First-principles data

At the PET-OMAD-S (machine-learned potential) level, Li2TeS3 (Cc) (remark: without LO-TO splitting) shows a highest-frequency Γ mode without LO–TO splitting of 340 cm-1. Measurements on Li2TeS3 (P21/c) find a highest zone-centre phonon of 364 cm⁻¹ (powder, FT-Raman spectroscopy).